First-principles data

DFT (PBEsol) run on tetragonal GaAgS₂, C replacing Ga, substituted fraction x = 1/8 finished: computed width of the largest electronic gap close to EF = 0.814 eV, computed highest occupied to lowest unoccupied eigenvalue gap = 0.000 eV [experiment: undoped GaAgS2 (chalcopyrite, I-42d): band gap 2.6 eV (direct, approximate)]
hybrid DFT (HSE06) run on alpha-UNa₂O₄ (1 0 0) surface, 5.7 Å thick finished: computed lowest direct bandgap = 4.048 eV
optB88-vdW run on CaCl₂ (calcium chloride), (101) film, about 14 Å thick, with iodine in place of the outermost chlorine finished: ionization energy = 6.5 eV
DFT (r2SCAN) run on Fr₃As (francium arsenide) (No. 194), (0001) face, 11.3 Å thick finished: DOS near EF (about ±0.2 eV) = 0.730 states/eV per atom
DFT (r2SCAN) run on α-Cu3V2O8 (P-1), (001) surface, 12.1 Å film finished: net magnetization = 0.2 μB per atom
DFT (PBEsol) run on UNI, neutral U-site vacancy in a sheet, 24 atoms per supercell, pure elements as reference finished: defect formation enthalpy ΔHf = 3.3 eV
BEEF-vdW run on EuCuOSe (P4/nmm) finished: net magnetization = 1.5 μB per atom
DFT-LDA run on Ba-Sr-Pt-Pb compound BaSrPt₂Pb₆ (No. 38) (remark: doubtful: it includes the strain energy of another functional's geometry) finished: enthalpy of formation = -0.4 eV atom⁻¹
DFT (PBEsol) run on AgF (silver fluoride) (No. 194) finished: DOS near EF (about ±0.4 eV) = 0.550 states/eV per atom
hybrid DFT (HSE06) run on rhombohedral InSe finished: computed width of the largest electronic gap close to EF = 1.146 eV, computed highest occupied to lowest unoccupied eigenvalue gap = 1.146 eV [experiment: band gap 1.22 eV (modulated reflectance at room temperature)]
vdW-DF2 run on Sn₅Ge₄Si₃ (No. 156), Mn replacing Si (next to 3 Ge and 1 Sn), substituted fraction x = 1/9 (remark: doubtful: it includes the strain energy of another functional's geometry) finished: substitution energy = 0.7 eV
hybrid DFT (HSE06) run on Bi₄SeTe₅ (0 1 0) surface (No. 12), 4.3 Å thick finished: computed lowest direct bandgap = 0.686 eV
MACE-MPA-0 (machine-learned potential) run on Fe-Zn compound FeZn₂ (No. 141) finished: frequency of the lowest Γ-point optical mode (negative values denote imaginary frequencies) = 80.42 1/cm
DFT (r2SCAN) run on Zr-Rh-Pd-Al compound ZrRhPdAl (No. 119), (1 0 0) face, 8.3 Å thick finished: nearest-neighbor distance averaged over all atoms = 2.646 Å, geometric slab thickness excluding atomic radii = 6.563 Å, smallest interatomic separation = 2.592 Å
DFT (r2SCAN) run on La-Pt-Pd-Al compound LaPtPdAl₂ (No. 129), (1 0 0) face, 8.7 Å thick finished: surface energy per unit area = 1.3 J/m2
hybrid DFT (HSE06) run on Ca-Sc-Zn-Ga compound CaScZnGa, (110) film, about 7 Å thick, with lanthanum in place of the outermost calcium finished: work function φ = 3.3 eV